Computed values

At the r²SCAN, harmonic level, calcium fluoroberyllate (CaBeF4) (I41/a, #88) shows a lowest optical phonon frequency ω_opt(Γ) in r2SCAN (< 0 if imaginary) of 141 cm⁻¹, a highest Γ-point phonon frequency without LO-TO splitting (r2SCAN) of 790 cm⁻¹, a minimum r2SCAN phonon frequency at cell-doubling zone-boundary points (negative if imaginary) of 101 cm⁻¹, a max. imag. phonon freq. (r2SCAN, listed as negative, 0 if none) of 0 cm⁻¹, a highest phonon frequency calculated with r2SCAN of 911 cm⁻¹ and a mean phonon wavenumber at the r²SCAN level of 362 cm⁻¹.

As measured, Li2O2 (P63/mmc) has a highest zone-centre phonon of 790 cm⁻¹ (powder, Raman). According to r²SCAN, harmonic, lithium peroxide (Li2O2) (P-6m2, #187) has a lowest optical phonon frequency ω_opt(Γ) in r2SCAN (< 0 if imaginary) of 251 cm⁻¹, a highest Γ-point phonon frequency without LO-TO splitting (r2SCAN) of 841 cm⁻¹, a minimum r2SCAN phonon frequency at cell-doubling zone-boundary points (negative if imaginary) of 70 cm⁻¹, a max. imag. phonon freq. (r2SCAN, listed as negative, 0 if none) of 0 cm⁻¹, a highest phonon frequency calculated with r2SCAN of 843 cm⁻¹ and a mean phonon wavenumber at the r²SCAN level of 401 cm⁻¹.

At the r²SCAN+D4, harmonic level, LaBiO2Te (I4mm, #107) shows a lowest optical phonon frequency ω_opt(Γ) in r2SCAN (< 0 if imaginary) of 45 cm⁻¹, a highest Γ-point phonon frequency without LO-TO splitting (r2SCAN) of 413 cm⁻¹, a minimum r2SCAN phonon frequency at cell-doubling zone-boundary points (negative if imaginary) of 13 cm⁻¹, a max. imag. phonon freq. (r2SCAN, listed as negative, 0 if none) of 0 cm⁻¹, a highest phonon frequency calculated with r2SCAN of 510 cm⁻¹ and a mean phonon wavenumber at the r²SCAN level of 201 cm⁻¹.

At the r²SCAN, harmonic level, Ba3Ho2O6 (R-3c) shows a lowest optical phonon frequency ω_opt(Γ) in r2SCAN (< 0 if imaginary) of 67 cm⁻¹, a highest Γ-point phonon frequency without LO-TO splitting (r2SCAN) of 574 cm⁻¹, a minimum r2SCAN phonon frequency at cell-doubling zone-boundary points (negative if imaginary) of 47 cm⁻¹, a max. imag. phonon freq. (r2SCAN, listed as negative, 0 if none) of 0 cm⁻¹, a highest phonon frequency calculated with r2SCAN of 587 cm⁻¹ and a mean phonon wavenumber at the r²SCAN level of 231 cm⁻¹.

Experimentally, MgSiN2 (wurtzite-derived orthorhombic, Pna21) has a highest zone-centre phonon of 1026 cm⁻¹ (powder, Raman). According to r²SCAN, harmonic, chalcopyrite magnesium silicon nitride has a lowest optical phonon frequency ω_opt(Γ) in r2SCAN (< 0 if imaginary) of 302 cm⁻¹, a highest Γ-point phonon frequency without LO-TO splitting (r2SCAN) of 887 cm⁻¹, a minimum r2SCAN phonon frequency at cell-doubling zone-boundary points (negative if imaginary) of 176 cm⁻¹, a max. imag. phonon freq. (r2SCAN, listed as negative, 0 if none) of 0 cm⁻¹, a highest phonon frequency calculated with r2SCAN of 1014 cm⁻¹ and a mean phonon wavenumber at the r²SCAN level of 530 cm⁻¹.

According to r²SCAN, harmonic, Be2SiON2 (Cmc21, #36) has a lowest optical phonon frequency ω_opt(Γ) in r2SCAN (< 0 if imaginary) of 259 cm⁻¹, a minimum r2SCAN phonon frequency at cell-doubling zone-boundary points (negative if imaginary) of 135 cm⁻¹, a max. imag. phonon freq. (r2SCAN, listed as negative, 0 if none) of 0 cm⁻¹, a highest phonon frequency calculated with r2SCAN of 1109 cm⁻¹, a mean phonon wavenumber at the r²SCAN level of 624 cm⁻¹ and an upper-to-lower edge frequency ratio of the lowest phonon band gap (r2SCAN, 1 if no gap) of 1.

According to r²SCAN, harmonic, SrRu2Si2 (I4/mmm) has a lowest optical phonon frequency ω_opt(Γ) in r2SCAN (< 0 if imaginary) of 126 cm⁻¹, a highest Γ-point phonon frequency without LO-TO splitting (r2SCAN) of 398 cm⁻¹, a minimum r2SCAN phonon frequency at cell-doubling zone-boundary points (negative if imaginary) of 81 cm⁻¹, a max. imag. phonon freq. (r2SCAN, listed as negative, 0 if none) of 0 cm⁻¹, a highest phonon frequency calculated with r2SCAN of 423 cm⁻¹ and a mean phonon wavenumber at the r²SCAN level of 232 cm⁻¹.

At the r²SCAN, harmonic level, radium lanthanum bismuth oxide (Ra2LaBiO6) (Fm-3m, #225) shows a lowest optical phonon frequency ω_opt(Γ) in r2SCAN (< 0 if imaginary) of -89 cm⁻¹, a highest Γ-point phonon frequency without LO-TO splitting (r2SCAN) of 671 cm⁻¹, a minimum r2SCAN phonon frequency at cell-doubling zone-boundary points (negative if imaginary) of -59 cm⁻¹, a max. imag. phonon freq. (r2SCAN, listed as negative, 0 if none) of -89 cm⁻¹ and a highest phonon frequency calculated with r2SCAN of 671 cm⁻¹.

At the r²SCAN+rVV10, harmonic level, NaNbOBr4 (P1) shows a lowest optical phonon frequency ω_opt(Γ) in r2SCAN (< 0 if imaginary) of 53 cm⁻¹, a highest Γ-point phonon frequency without LO-TO splitting (r2SCAN) of 686 cm⁻¹, a max. imag. phonon freq. (r2SCAN, listed as negative, 0 if none) of 0 cm⁻¹, a highest phonon frequency calculated with r2SCAN of 916 cm⁻¹, a mean phonon wavenumber at the r²SCAN level of 173 cm⁻¹ and an upper-to-lower edge frequency ratio of the lowest phonon band gap (r2SCAN, 1 if no gap) of 1.05.

At the r²SCAN, harmonic level, gallium tantalate (GaTaO4) (Pc, #7) shows a lowest optical phonon frequency ω_opt(Γ) in r2SCAN (< 0 if imaginary) of 124 cm⁻¹, a highest Γ-point phonon frequency without LO-TO splitting (r2SCAN) of 843 cm⁻¹, a minimum r2SCAN phonon frequency at cell-doubling zone-boundary points (negative if imaginary) of 74 cm⁻¹, a max. imag. phonon freq. (r2SCAN, listed as negative, 0 if none) of 0 cm⁻¹, a highest phonon frequency calculated with r2SCAN of 844 cm⁻¹ and a mean phonon wavenumber at the r²SCAN level of 399 cm⁻¹.

According to r²SCAN+rVV10, harmonic, tin dichloride difluoride (SnCl2F2) (I4/mmm, #139) has a lowest optical phonon frequency ω_opt(Γ) in r2SCAN (< 0 if imaginary) of 80 cm⁻¹, a highest Γ-point phonon frequency without LO-TO splitting (r2SCAN) of 472 cm⁻¹, a minimum r2SCAN phonon frequency at cell-doubling zone-boundary points (negative if imaginary) of -61 cm⁻¹, a max. imag. phonon freq. (r2SCAN, listed as negative, 0 if none) of -61 cm⁻¹ and a highest phonon frequency calculated with r2SCAN of 552 cm⁻¹.

At the harmonic phonons (r²SCAN+rVV10, with PBEsol's Born charges) level, RbRuOF4 (C2/m) shows a lowest optical phonon frequency ω_opt(Γ) in r2SCAN (< 0 if imaginary) of 86 cm⁻¹, a highest Γ-point phonon frequency without LO-TO splitting (r2SCAN) of 608 cm⁻¹, a minimum r2SCAN phonon frequency at cell-doubling zone-boundary points (negative if imaginary) of 44 cm⁻¹ and a highest phonon frequency calculated with r2SCAN of 921 cm⁻¹.

According to r²SCAN+rVV10, harmonic, HgAu2Se2 (Cmce) has a lowest optical phonon frequency ω_opt(Γ) in r2SCAN (< 0 if imaginary) of 8 cm⁻¹, a highest Γ-point phonon frequency without LO-TO splitting (r2SCAN) of 240 cm⁻¹, a minimum r2SCAN phonon frequency at cell-doubling zone-boundary points (negative if imaginary) of -7 cm⁻¹, a max. imag. phonon freq. (r2SCAN, listed as negative, 0 if none) of -7 cm⁻¹ and a highest phonon frequency calculated with r2SCAN of 246 cm⁻¹.

At the r²SCAN, harmonic level, LaAs2 (P-1) shows a lowest optical phonon frequency ω_opt(Γ) in r2SCAN (< 0 if imaginary) of 51 cm⁻¹, a highest Γ-point phonon frequency without LO-TO splitting (r2SCAN) of 254 cm⁻¹, a minimum r2SCAN phonon frequency at cell-doubling zone-boundary points (negative if imaginary) of 25 cm⁻¹, a max. imag. phonon freq. (r2SCAN, listed as negative, 0 if none) of 0 cm⁻¹, a highest phonon frequency calculated with r2SCAN of 254 cm⁻¹ and a mean phonon wavenumber at the r²SCAN level of 130 cm⁻¹.

At the r²SCAN+D4, harmonic level, LiGeI3 (P3m1, #156) shows a lowest optical phonon frequency ω_opt(Γ) in r2SCAN (< 0 if imaginary) of 19 cm⁻¹, a highest Γ-point phonon frequency without LO-TO splitting (r2SCAN) of 347 cm⁻¹, a minimum r2SCAN phonon frequency at cell-doubling zone-boundary points (negative if imaginary) of -5 cm⁻¹ and a highest phonon frequency calculated with r2SCAN of 381 cm⁻¹.

Experiment gives LiBC (P63/mmc) a highest zone-centre phonon of 1174 cm⁻¹ (hexagonal layered, powder, 300 K, infrared reflectivity with oscillator fit). According to r²SCAN, harmonic, lithium borocarbide (LiBC) (P63/mmc, #194) has a lowest optical phonon frequency ω_opt(Γ) in r2SCAN (< 0 if imaginary) of 178 cm⁻¹, a highest Γ-point phonon frequency without LO-TO splitting (r2SCAN) of 1183 cm⁻¹, a minimum r2SCAN phonon frequency at cell-doubling zone-boundary points (negative if imaginary) of 116 cm⁻¹, a max. imag. phonon freq. (r2SCAN, listed as negative, 0 if none) of 0 cm⁻¹, a highest phonon frequency calculated with r2SCAN of 1277 cm⁻¹ and a mean phonon wavenumber at the r²SCAN level of 637 cm⁻¹.

At the r²SCAN, harmonic level, barium strontium iodide (Ba2SrI6) (P-3, #147) shows a lowest optical phonon frequency ω_opt(Γ) in r2SCAN (< 0 if imaginary) of 30 cm⁻¹, a highest Γ-point phonon frequency without LO-TO splitting (r2SCAN) of 112 cm⁻¹, a minimum r2SCAN phonon frequency at cell-doubling zone-boundary points (negative if imaginary) of 27 cm⁻¹, a max. imag. phonon freq. (r2SCAN, listed as negative, 0 if none) of 0 cm⁻¹, a highest phonon frequency calculated with r2SCAN of 137 cm⁻¹ and a mean phonon wavenumber at the r²SCAN level of 70 cm⁻¹.

According to r²SCAN+rVV10, harmonic, Cs2SrBr2Cl2 (I4/mmm, #139) has a lowest optical phonon frequency ω_opt(Γ) in r2SCAN (< 0 if imaginary) of 34 cm⁻¹, a highest Γ-point phonon frequency without LO-TO splitting (r2SCAN) of 271 cm⁻¹, a minimum r2SCAN phonon frequency at cell-doubling zone-boundary points (negative if imaginary) of 12 cm⁻¹, a max. imag. phonon freq. (r2SCAN, listed as negative, 0 if none) of 0 cm⁻¹, a highest phonon frequency calculated with r2SCAN of 290 cm⁻¹ and a mean phonon wavenumber at the r²SCAN level of 87 cm⁻¹.

According to r²SCAN, harmonic, lithium niobium nitride (LiNbN2) (Fdd2, #43) has a lowest optical phonon frequency ω_opt(Γ) in r2SCAN (< 0 if imaginary) of -62 cm⁻¹, a highest Γ-point phonon frequency without LO-TO splitting (r2SCAN) of 656 cm⁻¹, a minimum r2SCAN phonon frequency at cell-doubling zone-boundary points (negative if imaginary) of 9 cm⁻¹, a max. imag. phonon freq. (r2SCAN, listed as negative, 0 if none) of -62 cm⁻¹ and a highest phonon frequency calculated with r2SCAN of 836 cm⁻¹.

According to r²SCAN, harmonic, thulium(III) hydroxide (Tm(OH)3) (P1, #1) has a lowest optical phonon frequency ω_opt(Γ) in r2SCAN (< 0 if imaginary) of 96 cm⁻¹, a highest Γ-point phonon frequency without LO-TO splitting (r2SCAN) of 3707 cm⁻¹, a minimum r2SCAN phonon frequency at cell-doubling zone-boundary points (negative if imaginary) of 38 cm⁻¹, a max. imag. phonon freq. (r2SCAN, listed as negative, 0 if none) of 0 cm⁻¹, a highest phonon frequency calculated with r2SCAN of 3714 cm⁻¹ and a mean phonon wavenumber at the r²SCAN level of 888 cm⁻¹.

According to r²SCAN+rVV10, harmonic, Be11SiB2C4 (P-4m2, #115) has a lowest optical phonon frequency ω_opt(Γ) in r2SCAN (< 0 if imaginary) of 182 cm⁻¹, a highest Γ-point phonon frequency without LO-TO splitting (r2SCAN) of 963 cm⁻¹, a minimum r2SCAN phonon frequency at cell-doubling zone-boundary points (negative if imaginary) of 97 cm⁻¹, a max. imag. phonon freq. (r2SCAN, listed as negative, 0 if none) of 0 cm⁻¹, a highest phonon frequency calculated with r2SCAN of 963 cm⁻¹ and a mean phonon wavenumber at the r²SCAN level of 587 cm⁻¹.

At the r²SCAN+rVV10, harmonic level, Fr2TeAt6 (Fm-3m, #225) shows a lowest optical phonon frequency ω_opt(Γ) in r2SCAN (< 0 if imaginary) of 16 cm⁻¹, a highest Γ-point phonon frequency without LO-TO splitting (r2SCAN) of 142 cm⁻¹, a minimum r2SCAN phonon frequency at cell-doubling zone-boundary points (negative if imaginary) of 16 cm⁻¹, a max. imag. phonon freq. (r2SCAN, listed as negative, 0 if none) of 0 cm⁻¹, a highest phonon frequency calculated with r2SCAN of 156 cm⁻¹ and a mean phonon wavenumber at the r²SCAN level of 52 cm⁻¹.

When V2O5 (Pmmn) is measured, the highest zone-centre phonon is 992 cm⁻¹ (Raman spectroscopy). According to r²SCAN+rVV10, harmonic, vanadia (V2O5) (P21/m, #11) has a lowest optical phonon frequency ω_opt(Γ) in r2SCAN (< 0 if imaginary) of 18 cm⁻¹, a highest Γ-point phonon frequency without LO-TO splitting (r2SCAN) of 1121 cm⁻¹, a minimum r2SCAN phonon frequency at cell-doubling zone-boundary points (negative if imaginary) of 12 cm⁻¹, a max. imag. phonon freq. (r2SCAN, listed as negative, 0 if none) of 0 cm⁻¹, a highest phonon frequency calculated with r2SCAN of 1123 cm⁻¹ and a mean phonon wavenumber at the r²SCAN level of 424 cm⁻¹.

According to r²SCAN, harmonic, magnesium hydride (MgH2) (Fm-3m, #225) has a lowest optical phonon frequency ω_opt(Γ) in r2SCAN (< 0 if imaginary) of 696 cm⁻¹, a highest Γ-point phonon frequency without LO-TO splitting (r2SCAN) of 1178 cm⁻¹, a minimum r2SCAN phonon frequency at cell-doubling zone-boundary points (negative if imaginary) of -1410 cm⁻¹, a max. imag. phonon freq. (r2SCAN, listed as negative, 0 if none) of -1410 cm⁻¹ and a highest phonon frequency calculated with r2SCAN of 1361 cm⁻¹.

At the r²SCAN+rVV10, harmonic level, PaOF3 (Cm) shows a lowest optical phonon frequency ω_opt(Γ) in r2SCAN (< 0 if imaginary) of 70 cm⁻¹, a highest Γ-point phonon frequency without LO-TO splitting (r2SCAN) of 431 cm⁻¹, a minimum r2SCAN phonon frequency at cell-doubling zone-boundary points (negative if imaginary) of -66 cm⁻¹, a max. imag. phonon freq. (r2SCAN, listed as negative, 0 if none) of -66 cm⁻¹ and a highest phonon frequency calculated with r2SCAN of 825 cm⁻¹.

At the r²SCAN, harmonic level, calcium silver bismuth sulfide (Ca2AgBiS4) (Cmmm, #65) (element: Ag) shows a lowest optical phonon frequency ω_opt(Γ) in r2SCAN (< 0 if imaginary) of 37 cm⁻¹, a highest Γ-point phonon frequency without LO-TO splitting (r2SCAN) of 270 cm⁻¹, a minimum r2SCAN phonon frequency at cell-doubling zone-boundary points (negative if imaginary) of -19 cm⁻¹, a max. imag. phonon freq. (r2SCAN, listed as negative, 0 if none) of -19 cm⁻¹ and a highest phonon frequency calculated with r2SCAN of 298 cm⁻¹.

According to r²SCAN, harmonic, Dion–Jacobson CsBa2Nb3O10 has a lowest optical phonon frequency ω_opt(Γ) in r2SCAN (< 0 if imaginary) of 44 cm⁻¹, a highest Γ-point phonon frequency without LO-TO splitting (r2SCAN) of 951 cm⁻¹, a minimum r2SCAN phonon frequency at cell-doubling zone-boundary points (negative if imaginary) of -60 cm⁻¹, a max. imag. phonon freq. (r2SCAN, listed as negative, 0 if none) of -60 cm⁻¹ and a highest phonon frequency calculated with r2SCAN of 951 cm⁻¹.

According to r²SCAN+rVV10, harmonic, Cs5At4Cl (P4/mmm, #123) (element: Cl) has a lowest optical phonon frequency ω_opt(Γ) in r2SCAN (< 0 if imaginary) of 12 cm⁻¹, a highest Γ-point phonon frequency without LO-TO splitting (r2SCAN) of 117 cm⁻¹, a minimum r2SCAN phonon frequency at cell-doubling zone-boundary points (negative if imaginary) of 5 cm⁻¹, a max. imag. phonon freq. (r2SCAN, listed as negative, 0 if none) of 0 cm⁻¹, a highest phonon frequency calculated with r2SCAN of 128 cm⁻¹ and a mean phonon wavenumber at the r²SCAN level of 51 cm⁻¹.

At the r²SCAN, harmonic level, lithium zinc aluminum sulfide (Li3ZnAlS4) (P21, #4) shows a lowest optical phonon frequency ω_opt(Γ) in r2SCAN (< 0 if imaginary) of 67 cm⁻¹, a highest Γ-point phonon frequency without LO-TO splitting (r2SCAN) of 478 cm⁻¹, a minimum r2SCAN phonon frequency at cell-doubling zone-boundary points (negative if imaginary) of 46 cm⁻¹, a max. imag. phonon freq. (r2SCAN, listed as negative, 0 if none) of 0 cm⁻¹, a highest phonon frequency calculated with r2SCAN of 507 cm⁻¹ and a mean phonon wavenumber at the r²SCAN level of 258 cm⁻¹.

According to r²SCAN, harmonic, rhenium beryllium boride (Re6BeB2) (Pbcn, #60) has a lowest optical phonon frequency ω_opt(Γ) in r2SCAN (< 0 if imaginary) of 59 cm⁻¹, a highest Γ-point phonon frequency without LO-TO splitting (r2SCAN) of 669 cm⁻¹, a minimum r2SCAN phonon frequency at cell-doubling zone-boundary points (negative if imaginary) of 32 cm⁻¹, a max. imag. phonon freq. (r2SCAN, listed as negative, 0 if none) of 0 cm⁻¹, a highest phonon frequency calculated with r2SCAN of 671 cm⁻¹ and a mean phonon wavenumber at the r²SCAN level of 273 cm⁻¹.